Computed values

* GaAlAs2 (Pmn21): PET-OMat-S (machine-learned potential) cell volume per atom 23.7 Å3/atom
* Ba2SrZr2Nb2O12 (R-3m): PBEsol cell volume per atom 14.2 Å3/atom
* Ti3V2CN4 (R3m), at 3 gigapascals: GFN1-xTB (tight binding) cell volume per atom 8.5 Å3/atom
* PtPdSi2 (Pmc2_1), under uniaxial strain of +2% in the [001] direction: rev-vdW-DF2 cell volume per atom 15.3 Å3/atom
* Pr2MnNiO6 double perovskite: PBE+U cell volume per atom 11.9 Å3/atom
* Hf4S2Se3Te3 (P3m1): PBE+D3(BJ) cell volume per atom 25.2 Å3/atom
* MgHgO2 (P3m1): r2SCAN+D4 cell volume per atom 14.3 Å3/atom
* Ga3AlN4 (P3m1), +2% uniaxial strain along [0001]: GFN1-xTB (tight binding) cell volume per atom 13.0 Å3/atom
* Na2O (Fm-3m): PET-OMAD-S (machine-learned potential) cell volume per atom 14.2 Å3/atom [expt.: volume = 14.25 Å³/atom (diffraction)]
* LiBe2PbGe (P4/nmm): PET-OMAD-S (machine-learned potential) cell volume per atom 16.6 Å3/atom
* CoCu (P3m1), -0.5% (0001) biaxial strain: MEAM (force field) cell volume per atom 11.5 Å3/atom
* Ta4WC5 (R-3m): r2SCAN cell volume per atom 11.0 Å3/atom